First-principles data

Compound	Space group	Case	experimental value	Method	Result
fcc Ag	-	substitutional palladium, site fraction 1/27	-	LDA	a 3.998 Å; mean dopant–neighbour distance over the 12 closest atoms 2.816 Å; volume change per atom -0.442 %
tetragonal PbTiO3	#99	-	a = 3.9, c = 4.14 Å (tetragonal perovskite (E2_1)), density 7.999 g/cm³ (tetragonal, single crystal)	GGA-PBE	a 3.839 Å; lattice parameter c 4.782 Å; volumetric mass density 7.141 g/cm3; mean nearest-neighbour (NN) spacing 1.990 Å; average distance from Pb to its 12 nearest neighbors 2.931 Å
ordered Sc0.5In0.5N	#166	+2% biaxial epitaxial strain on (0001), i.e. {111} referred to the cubic parent cell	-	GGA-PBE	a 3.351 Å; lattice parameter c 15.56 Å
alpha-NaFeO2-type KBiS2	-	-	a = 4.129, c = 22.09 Å (293 K, diffraction)	r²SCAN	a 4.127 Å; lattice parameter c 22.19 Å
ordered Cd0.5Zn0.5S	#156	-	-	GGA-PBEsol	a 3.932 Å; lattice parameter c 13.04 Å
titanium silicide (TiSi)	-	(100) slab, thickness t ≈ 10 Å	-	GGA-PBEsol	a 3.621 Å; lattice parameter b 4.964 Å; mean nearest-neighbour (NN) spacing 2.442 Å; separation of the outermost nuclei along the surface normal 8.068 Å
CuGaTe2	R3m	-	-	GGA-PBEsol	a 4.250 Å; lattice parameter c 20.64 Å
zirconium niobium carbide (ZrNbC2)	#166	scandium substitutional on zirconium, 25% Sc substitution	-	r²SCAN	a 3.231 Å; lattice parameter c 15.94 Å; mean dopant–neighbour distance over the 6 closest atoms 2.331 Å; volume change per atom -0.611 %
In2Al2AsPSb2	#25	tin substitutional on aluminum (next to 2 P and 2 Sb), 12.5% Sn substitution	-	GGA-PBE	a 4.364 Å; lattice parameter b 4.373 Å; lattice parameter c 12.32 Å; mean dopant–neighbour distance over the 4 closest atoms 2.789 Å; volume change per atom 2.092 %
lithium oxide (Li2O)	#225	-	a = 4.614 Å (diffraction), density 2.013 g/cm³ (given as specific gravity)	GGA-PBEsol	a 4.577 Å; volumetric mass density 2.070 g/cm3; mean nearest-neighbour (NN) spacing 1.982 Å; minimum interatomic distance 1.982 Å
platinum nickel germanide (PtNiGe2)	#26	-	-	GGA-PBE	a 3.605 Å; lattice parameter b 6.066 Å; lattice parameter c 5.579 Å; volumetric mass density 10.86 g/cm3; mean nearest-neighbour (NN) spacing 2.423 Å; minimum interatomic distance 2.409 Å
Pb5SnS4Se2	#2	-	-	GGA-PBE	a 4.282 Å; lattice parameter b 7.414 Å; lattice parameter c 11.32 Å
rock-salt CdS	#225	manganese substitutional on cadmium, site fraction 1/16	-	LDA	a 5.321 Å; mean dopant–neighbour distance over the 6 closest atoms 2.550 Å; volume change per atom -1.045 %
palladium nickel silicide (PdNiSi2)	#25	-	-	r²SCAN	a 3.223 Å; lattice parameter b 3.259 Å; lattice parameter c 4.887 Å; volumetric mass density 7.157 g/cm3; mean nearest-neighbour (NN) spacing 2.354 Å; minimum interatomic distance 2.295 Å
ordered AlSe0.875S0.125	#6	-	-	r2SCAN+D3(BJ)	a 6.439 Å; lattice parameter b 3.718 Å; lattice parameter c 16.50 Å
ordered Si0.5Sn0.5	#51	sulfur substitutional on tin, site fraction 1/16	-	GGA-PBE	a 4.042 Å; lattice parameter b 4.233 Å; lattice parameter c 6.333 Å; mean dopant–neighbour distance over the 4 closest atoms 2.751 Å; volume change per atom -2.234 %